Calculated properties

| compound | symmetry | case | experiment | theory | result |
|---|---|---|---|---|---|
| Ca1 Eu4 F10 | #71 | - | - | r2SCAN | density 5.90 g/cm^3; E_hull (compound itself excluded from the hull) 9 meV/atom; atomisation energy per atom 5.42 eV atom⁻¹ |
| PtI3Cl | I-4 | - | - | r²SCAN+rVV10 | net magnetization 0.0 μB per atom |
| MnPdAu | I4mm | - | - | PBE | largest atom-resolved magnetic moment 3.87 Bohr magnetons; saturation magnetic polarisation J_s 0.00 T; absolute DOS spin polarization at E_F 0.0 %; magnetic energy difference ΔE = E_other − E_FM (lowest-energy other order) -44 meV per magnetic atom |
| Np1 Rh1 Sn1 | #189 | - | - | PBE | ΔE_f -0.4 eV atom⁻¹ |
| Rb5Sc3Sb2Se10 | C2/m | - | - | r²SCAN+rVV10 | atomic volume 28 Å^3/atom |
| Li1 P2 S6 Ti1 | #5 | - | - | r²SCAN+rVV10 | calculated smallest direct gap 0.75 eV |
| B1 K1 O4 Si1 | #82 | gap: HSE06 | - | the Bethe-Salpeter equation (on r²SCAN's bands) | Bethe-Salpeter binding energy E_b of the first singlet exciton 0.999 eV; E(S_1) − E(T_1) 117.7 meV |
| F6 Hg3 Sn1 | #12 | - | - | an optimally tuned hybrid (PBE-based) | optimally tuned short-range exact-exchange fraction 45.8 %; spatial spread of the Wannier orbital on which the hybrid functional is tuned 3.24 Å² |
| As1 La1 Yb1 | #129 | - | - | r²SCAN+rVV10 | density 8.01 g/cm^3; E_hull (compound itself excluded from the hull) 92 meV/atom; atomisation energy per atom 4.32 eV atom⁻¹; total density of states (TDOS) at E_F 0.81 per eV per atom |
| potassium chloride (KCl) | #216 | - | KCl (Fm-3m): volume 31.15 Å³/atom (diffraction) | PBE | atomic volume 44 Å^3/atom |
| B4 Os3 Pa2 Ru3 | #191 | - | - | r2SCAN | density 14.48 g/cm^3; E_hull (compound itself excluded from the hull) 11 meV/atom; atomisation energy per atom 7.26 eV atom⁻¹; total density of states (TDOS) at E_F 0.60 per eV per atom |
| Au6 Ga3 Rh2 | #71 | no spin | - | r2SCAN | density 14.79 g/cm^3; atomisation energy per atom 3.92 eV atom⁻¹; total density of states (TDOS) at E_F 0.262 per eV per atom |
| As2 Co3 Fe3 S1 | #189 | - | - | PBE | density 8.23 g/cm^3; E_hull (compound itself excluded from the hull) 135 meV/atom; atomisation energy per atom 4.44 eV atom⁻¹; total density of states (TDOS) at E_F 0.77 per eV per atom |
| K2Be5H12 | P-4 | - | - | r2SCAN | calculated band gap E_g 4.6 eV |
| Cr1 H3 O3 | #157 | - | Cr1 H3 O3 (phase not stated): formation enthalpy -249.3 kcal/mol | PBE | ΔE_f -1.3 eV atom⁻¹ |
| La1 Ni1 Si2 | #63 | - | - | r2SCAN | density 5.85 g/cm^3; atomisation energy per atom 5.31 eV atom⁻¹; total density of states (TDOS) at E_F 0.41 per eV per atom |
| Ir3 Pd2 Th3 | #63 | - | - | r2SCAN | atomic volume 21 Å^3/atom |
| Ag2 Au1 Bi1 In5 | #46 | - | - | r2SCAN | net magnetization 0.0 μB per atom |
| Ag1 K1 Se1 | #129 | - | - | HSE06 | calculated smallest direct gap 1.42 eV |
| BaAg2As4 | I4/mmm | - | - | HSEsol | net magnetization 0.0 μB per atom |
| ruthenium diarsenide (RuAs2) | #225 | - | RuAs2 (loellingite, Pnnm): density 8.364 g/cm³ (298 K) | r2SCAN | density 8.03 g/cm^3; E_hull (compound itself excluded from the hull) 366 meV/atom; atomisation energy per atom 4.10 eV atom⁻¹; total density of states (TDOS) at E_F 0.53 per eV per atom |
| Al4 Ba4 Sn19 | #217 | - | - | r²SCAN+rVV10 | ΔE_f -0.3 eV atom⁻¹ |
| CsCuCdSe2 | I-4m2 | - | - | r2SCAN | ΔE_f -0.8 eV atom⁻¹ |
| Cr1 Ga1 O6 V2 | #146 | - | - | r²SCAN+U | density 5.34 g/cm^3 |
| Br3 I1 Zr2 | #8 | - | - | r²SCAN+rVV10 | atomic volume 28 Å^3/atom |
| Ir1 P1 Te1 | #198 | - | - | r2SCAN | energy released on O2 uptake 5.01 eV per molecule; O2 uptake by weight in the first reaction step 8.6 % |
| Au1 Ca1 Ga1 | #62 | - | - | r2SCAN | ΔE_f -0.8 eV atom⁻¹ |
| Ge1 O6 Sr1 Te1 | #149 | - | - | HSE06 | Heyd–Scuseria–Ernzerhof (HSE06) bulk modulus B 112 GPa; G_HSE06 57 GPa; HSE06 Young's modulus 145 GPa |
| potassium hexachloromanganate(IV) (K2MnCl6) | #225 | - | - | constrained RPA (on PBEsol's bands without spin) | cRPA Hubbard U for the frontier d bands 3.4 eV; cRPA Hund's coupling J for the frontier d bands 0.39 eV; U/W for the frontier d manifold in the constrained random-phase approximation 9.13; interionic electron-transfer cost normalised to the hopping-induced spread of the orbitals 11.51 |
| Fe3VO6 | R32 | - | - | r²SCAN+U | atomic volume 10 Å^3/atom |
| Li5Fe3Ga2O10 | Pm | - | - | r²SCAN+U | atomic volume 11 Å^3/atom |
| C9 Ca1 Na1 | #164 | - | - | r²SCAN+rVV10 | atomic volume 12 Å^3/atom |